First-principles data

DFT-PBEsol gives the Zr-Co-Bi compound ZrCoBi in F-43m, #216 a conduction-band effective mass of 1.62 m_e.
DFT-PBE gives an atomically thin sheet of Al2TeSe (in-plane strain: +2%, biaxial) (remark: doubtful) an E_vac − E_VBM of 5.47 eV.
revPBE gives alpha-manganese(II) sulfide (at p = 12 GPa) (remark: not the ground state) an atomic volume of 14.7 Å³ per atom. In the lab, MnS (Fm-3m) at ambient pressure shows a volume of 17.82 Å³/atom (diffraction).
MS2 predicts that an atomically thin sheet of W2MoS4Se2 (remark: doubtful) has an electron affinity (EA) of 4.18 eV.
DFT-PBE predicts that FeCo2Pd2 in I4/mmm has a mass density of 9.854 g/cm3, a ⟨dNN⟩ of 2.506 Å, a lattice parameter a of 2.821 Å, a lattice constant c of 16.37 Å and a mean distance between the palladium site and the 12 closest atoms of 2.759 Å.
PET-OMat-S (machine-learned potential) gives In2BiBr in Imm2 (remark: doubtful: it relaxed to a cell whose proportions differ from the given one's by over 8%) an atomic volume of 32.4 Å³ per atom.
rev-vdW-DF2 gives Pb3SnO4 (lead tin oxide) in Pm, #6 (+1% equibiaxial strain in (001)) an atomic volume of 19.5 Å³ per atom.
DFT-PBE predicts that Pb6O (lead oxide) in P-31c, #163 (-3% equibiaxial strain in (0001)) (remark: doubtful) has a strain energy of 6.351 meV per atom.
SevenNet-0+D3(BJ) (machine-learned potential) gives CsLiS2 (cesium lithium sulfide) in P3m1, #156 (remark: without LO-TO splitting) a highest optical phonon frequency at Γ of 522 cm⁻¹.
GLLB-SC predicts that CaAl2ZrO6 in R32 (at 4.5 GPa) has a theoretical Eg^dir of 6.542 eV.
DFT-PBE predicts that Fe5Si3 in P63/mcm (-2% biaxial strain in the (0001) plane) has a magnetic moment per atom of 0.91 Bohr magnetons per atom. Experiment gives unstrained Fe5Si3 (D8_8 (Mn5Si3 type), P63/mcm) a saturation moment per atom of 0.606 μB (0 K).
DFT-PBE predicts that Ga8P7As in F-43m, #216 (+1.5% equibiaxial strain in (111)) (remark: doubtful) has a lattice strain Δd/d0 of the (111) planes of -0.576 %.
DFT-r2SCAN gives TiSn3S8 (titanium tin sulfide) in Cmmm, #65 (at p = 1.5 GPa) a lattice parameter a of 9.248 Å, a unit cell dimension b of 12.78 Å, a lattice constant c of 4.367 Å, a mass density of 4.248 g/cm3, a ⟨dNN⟩ of 2.491 Å and a mean distance between the titanium site and the 8 closest atoms of 2.465 Å.
DFT (LDA) gives CTe3O in Cm, #8 (remark: doubtful: it includes the strain energy of another functional's geometry) a formation energy of 0.40 eV/atom.
DFT (LDA) predicts that HfWO4 (hafnium tungsten oxide) in I-4m2, #119 (remark: doubtful: it includes the strain energy of another functional's geometry) has a formation energy of -2.82 eV/atom.
r2SCAN+D3(BJ) predicts that WMoSe3Te in P3m1, #156 has a hole effective mass mh* harmonically averaged over directions of 1.168 m_e.
DFT-r2SCAN predicts that Nd2O2Se (neodymium oxyselenide) in P-3m1, #164 (+2% equibiaxial strain in (0001)) has a largest atomic spin magnetic moment of 2.680 Bohr magnetons.
DFT-PBEsol gives the Mg-Y-Ni-Au compound MgY2NiAu in Cmmm, #65 a DOS near EF (about ±0.2 eV) of 0.744 states/eV per atom.
DFT-r2SCAN predicts that SnPbGe2 (tin lead germanide) in Pmm2, #25 (remark: doubtful: the k-mesh, or the interpolation on it, may be too coarse) has a DOS near EF (about ±0.2 eV) of 0.436 states/eV per atom.
PET-OMat-S+D3(BJ) (machine-learned potential) predicts that RuNiSi2 (ruthenium nickel silicide) in P21, #4 (-1.2% equibiaxial strain in (001)) has a strain energy of 3.845 meV per atom and an average of the two in-plane principal stresses (tension taken as positive) of -4.546 GPa.
DFT-PBE gives LaYSc2O6 in Pm an atomic volume of 13.9 Å³ per atom.
rev-vdW-DF2 predicts that RuBNP in P-6m2, #187 has an atomic volume of 14.3 Å³ per atom.
r2SCAN+rVV10 predicts that ScTaBi2Cl2 (scandium tantalum bismuth chloride) in P2/m, #10 has a DOS near EF (about ±0.2 eV) of 0.433 states/eV per atom.
SevenNet-l3i5 (machine-learned potential) predicts that BaPI in Cc, #9 (-2.4% equibiaxial strain in (100)) (remark: doubtful: it relaxed to a cell whose proportions differ from the given one's by over 8%) has a strain energy of 3.564 meV per atom and an average of the two in-plane principal stresses (tension taken as positive) of -0.628 GPa.